DFT results

[our DFT code (r2SCAN)] GaP with dopant densities of 10^20.52 cm⁻³ for Zn and 10^17.3 cm⁻³ for S after growth at 1000 °C with anion share 0.6: log₁₀ of the hole density in cm⁻³ = 20.50, log10 of the compensating charge concentration in cm⁻³ = 18.65, log₁₀ of the solubility C_sol in cm⁻³ = 20.40, chemical-potential supersaturation = 0.0647 eV
[r2SCAN+rVV10] Rb2O in P-3m1: density = 3.69 g cm⁻³, E_coh per atom = 2.56 eV per atom [experimental value: Rb2O (Fm-3m): cohesive energy 743 kJ/mol, or 2.57 eV per atom (atomization energy of the solid, per formula unit); Rb2O (cubic, Fm-3m): density 4 g/cm³ (298 K)]
[r2SCAN] monoclinic CaAl2O4 in No. 11: average volume per atom = 10.3 A^3/atom [experimental value: CaAl2O4 (P21/c): volume 12.73 Å³/atom (diffraction)]
[r2SCAN] tetragonal HgAl8As9(1 0 0) slab in No. 119, another termination: surface energy σ = 0.81 J/m^2
[r2SCAN] NaGdO2 in I41/amd: maximum local magnetic moment = 6.86 μ_B, μ0M = 0.00 T, energetic preference for ferromagnetism over the lowest-lying alternative ordering = -6 meV per magnetic atom
[HSE06] monoclinic K3SbO4 in No. 13: calculated energy gap = 3.83 eV
[DD-r2SCANH with spin-orbit coupling] Na2MoO4 in Fd-3m: calculated energy gap = 8.01 eV [experimental value: optical gap 4.57 eV (absorption edge from [F(R)hv]^2 plot, UV-Vis diffuse reflectance)]
[r2SCAN] tetragonal AcInSi in No. 109: density = 7.35 g cm⁻³, E_coh per atom = 4.11 eV per atom, electronic DOS g(EF) = 0.287 per eV per atom
[r2SCAN] cubic perovskite LiSrF3: density = 4.53 g cm⁻³, energy relative to competing phases = 43 meV per atom, E_coh per atom = 4.97 eV per atom
[r2SCAN] rhombohedral SrNb2O3(PO4)2 in No. 155: Wulff-averaged surface energy = 0.80 J/m^2, Wulff shape flatness = 1.42, equilibrium crystal shape (ECS) elongation = 1, ΔEf (5 nm particle) = -2.748 eV per atom
[r2SCAN] orthorhombic Sr2Pd2Tl in No. 71: average volume per atom = 26.0 A^3/atom
[r2SCAN] monoclinic PdP2 in No. 15: total magnetic moment per atom = 0.00 μB/atom
[VASP (PBE, initial state)] H–Si(NH)–O–Si–F dimer under a strain of +0.5%: N 1s chemical shift = -0.45 eV, ΔEB(Si 2p) of the right atom = 1.08 eV
[HSE06] monoclinic Li2NiO3 in No. 12: calculated min. direct gap = 3.19 eV
[r2SCAN+rVV10] monoclinic NaOH in No. 4: E_f = -1.48 eV per atom [experimental value: NaOH (Cmcm): formation enthalpy -425.61 kJ/mol (298.15 K)]
[HSE06] rutile TiO2: calculated min. direct gap = 3.44 eV, density = 4.29 g cm⁻³, energy relative to competing phases = 31 meV per atom [experimental value: smallest direct gap 3.2 eV (rutile), density 4.24 g/cm³ (rutile)]
[PBE] rhombohedral NbRh4 in No. 166: average volume per atom = 14.8 A^3/atom
[r2SCAN] ScIn2 in I41/amd: density = 6.72 g cm⁻³, energy relative to competing phases = 7 meV per atom, E_coh per atom = 3.40 eV per atom, electronic DOS g(EF) = 0.57 per eV per atom
[HSE06] tetragonal MgSb2As2 in No. 92: calculated min. direct gap = 1.02 eV
[r2SCAN+rVV10] BiCl3 in Fddd: average volume per atom = 31.6 A^3/atom [experimental value: BiCl3 (Pna21): volume 27.58 Å³/atom (diffraction)]
[PBE] C-doped Mo Σ5(310) GB (2 dopant atoms): boundary energy σGB = -0.744 J/m^2, solute embrittlement potency (EP) = 0.092 eV per solute, weakest-bound solute segregation energy = -2.31 eV, grain boundary expansion = 0.435 angstrom
[VASP (PBEsol with hybrid band edges)] GaAs, doped with 10^19.9 cm⁻³ Zn, grown at 900 °C with anion share 0.65 and 10^−1 bar of hydrogen, annealed at 400 °C (remark: in holes, at the solubility limit): log10 of the doping limit in cm⁻³ = 20.19
[r2SCAN+rVV10] triclinic Cs2Nb2O5S in No. 2: total magnetic moment per atom = 0.00 μB/atom
[r2SCAN] trigonal CaNi2Al4Si3(01-12) slab in No. 164, spin-restricted: workfunction = 3.80 eV